First-principles data

With r2SCAN+rVV10, we obtain for Mg5TeSe4 in I-4m2 an effective hole mass parallel to the ab plane of 0.50 m_0.
Calculations on NiGaAlO4 (nickel gallium aluminum oxide) in Imma with GW (G₀W₀@r2SCAN) yield a calculated energy gap of 3.80 eV.
Calculations on K(H2SeO3)(HSeO3) in P2_1/c with r2SCAN+rVV10 yield a hole band mass in a direction inclined at 13° to [100] of 5.8 m_0, a hole effective mass mh* at 13° from the (001) normal of 15 m_0 and a m*h,b of 22 m_0.
Calculations on LiCaBi intermetallic in Pnma with r2SCAN+rVV10 yield an a-axis hole mass mh,a of 0.11 m_0, a hole effective mass along the c axis of 0.48 m_0 and a m*h,b of 0.68 m_0.
With r2SCAN, we obtain for SrB2S4 in Cccm a heat of formation of -1.10 eV atom⁻¹.
Calculations on BiSeCl in Pnma with r2SCAN+rVV10 yield an elastic constant C11 of 24.3 GPa, an elastic constant C12 of 26.4 GPa, an elastic constant C13 of 18.7 GPa, an elastic constant C22 of 75.9 GPa, an elastic constant C23 of 17.9 GPa and an elastic constant C33 of 50.0 GPa.
Calculations on Ti4C2AsSe in P-6m2 with r2SCAN yield an average QTAIM charge of Ti of 1.61 e, an average QTAIM charge of C of -2.04 e, an average QTAIM charge of As of -1.20 e and an average QTAIM charge of Se of -1.17 e.
With r2SCAN, we obtain for Cu2ZnO4 (copper zinc oxide) in P3m1 a Fermi-level density of states of 0.35 per eV per atom.
With r2SCAN with spin–orbit coupling, we obtain for MnNiAl2 intermetallic in P4/mmm a spin magnetisation of 0.65 T. Experiment gives Ni0.5Mn0.5Al (alloy, Pm-3m) a saturation moment per atom of 0.385 μB (4 K, vibrating sample magnetometry).
Calculations on SnSiP3 in Pnma with r2SCAN yield a heat of formation of -0.08 eV atom⁻¹.
With r2SCAN, we obtain for NaCuZrS3 (sodium copper zirconium sulfide) in Cmcm a shear modulus G of 18.5 GPa, an E-modulus of 49.1 GPa, a Poisson's ratio ν of 0.33, a ρ_calc of 3.87 g/cm3, a bulk modulus B of 42.7 GPa and an elastic anisotropy index Aᵁ of 22.
With r2SCAN, we obtain for MnNi4Au intermetallic in F-43m an elastic constant C11 of 271 GPa, an elastic constant C12 of 131 GPa and an elastic constant C44 of 90.3 GPa.
Calculations on NiPtCu2 intermetallic in C2/m with r2SCAN yield an elastic constant C46 of 17.7 GPa.
Calculations on FrInBi2 intermetallic in C2/c with r2SCAN+rVV10 yield an indium 5s density of states at the Fermi energy per eV per indium atom of 0.003, an indium 5p density of states at the Fermi energy per eV per indium atom of 0.019, a bismuth 6s density of states at the Fermi energy per eV per bismuth atom of 0.002 and a bismuth 6p density of states at the Fermi energy per eV per bismuth atom of 0.068.
Calculations on Cs2KMn3F12 (cesium potassium manganese fluoride) in C2/c with r2SCAN+U yield a closest Mn–F contact distance of 1.82 Å, a closest K–F contact distance of 2.64 Å and a closest Cs–F contact distance of 2.96 Å.
Calculations on Co3OF5 in P-1 with r2SCAN+U yield a heat of formation of -2.10 eV atom⁻¹.
Calculations on LaYTe3 in Pnma with r2SCAN+rVV10 yield an elastic constant C44 of 30.8 GPa, an elastic constant C55 of 29.8 GPa and an elastic constant C66 of 38.4 GPa.
With r2SCAN, we obtain for BaGa3Ge (barium gallium germanide) in I4mm an Im ε_inter at ħω = 3 eV of 19 and an Im ε_inter at ħω = 5 eV of 6.2.
With HSE06, we obtain for RbLi6OsO6 in R-3m a calculated energy gap of 3.23 eV.
Calculations on Y6SnTe2Se3 in C2/m with r2SCAN+rVV10 yield an Im ε_inter at ħω = 0.5 eV of 27, an Im ε_inter at ħω = 0.75 eV of 20, an Im ε_inter at ħω = 1 eV of 19, an Im ε_inter at ħω = 1.25 eV of 8.4, an Im ε_inter at ħω = 1.5 eV of 6.7 and an Im ε_inter at ħω = 2 eV of 7.0.
Calculations on Cu2TiS3 (copper titanium sulfide) in C2/m with r2SCAN yield a closest Cu–S contact distance of 2.25 Å and a closest Ti–S contact distance of 2.31 Å.
With r2SCAN, we obtain for Y2AlSn2 intermetallic in Immm a closest Al–Sn contact distance of 2.82 Å and a closest Y–Sn contact distance of 3.16 Å.
Calculations on SrPbSe2 (strontium lead selenide) in P4/mmm with r2SCAN+rVV10 yield an average QTAIM charge of Sr of 1.51 e, an average QTAIM charge of Pb of 0.93 e and an average QTAIM charge of Se of -1.22 e.
With r2SCAN, we obtain for CsK2AuO2 in Pnma an elastic constant C11 of 45.3 GPa, an elastic constant C12 of 19.4 GPa, an elastic constant C13 of 31.5 GPa, an elastic constant C22 of 45.3 GPa, an elastic constant C23 of 16.5 GPa and an elastic constant C33 of 38.6 GPa.
With r2SCAN+U, we obtain for RbAgCeBr5 in C2/c an electron occupation of the 4p subshell per rubidium atom of 6.0, a band center ε_4p − E_VBM of occupied Rb states of -10.28 eV, an electron occupation of the 4d subshell per silver atom of 9.9, a band center ε_4d − E_VBM of occupied Ag states of -2.25 eV, an electron occupation of the 5d subshell per cerium atom of 1.6 and an electron occupation of the 4f subshell per cerium atom of 1.2.
Calculations on MgZn2WO6 in R3 with r2SCAN yield a Vzz at the Mg nucleus of 0.27 ×10²¹ V/m², a (Vxx − Vyy)/Vzz at the Mg site of 0.00, a magnitude of the Mg quadrupole coupling constant of 1.28 MHz, a highest-frequency Mg NQR line of 0.384 MHz, a Vzz at the W nucleus of 0.54 ×10²¹ V/m² and a (Vxx − Vyy)/Vzz at the W site of 0.00.
With r2SCAN, we obtain for MnAsTe in P2_1/c a magnetization of 0.65 T and a spin polarisation at the Fermi level of 100 %.
With r2SCAN+rVV10, we obtain for PtAsBr in P4_2/mmc a resistivity–mean free path product along the worst axis of 551 ×10⁻¹⁶ Ω m².
Calculations on YAuSnSe3 in Pnma with r2SCAN+rVV10 yield an electron occupation of the 4p subshell per selenium atom of 4.6 and a band center ε_4p − E_VBM of occupied Se states of -2.89 eV.
Calculations on Cu5O4(PO4)2 in P-1 with r2SCAN yield an energy above the convex hull of 92 meV/atom, a cohesive energy Ec of 4.39 eV atom⁻¹ and a ρ_calc of 4.60 g/cm3.
With r2SCAN, we obtain for MgRu4Sn3 intermetallic in I4/mmm a closest Ru–Sn contact distance of 2.69 Å and a closest Mg–Ru contact distance of 2.76 Å.
Calculations on W3Te2Se2S2 in P3m1 with r2SCAN+rVV10 yield a closest W–S contact distance of 2.44 Å, a closest W–Se contact distance of 2.54 Å and a closest W–Te contact distance of 2.69 Å.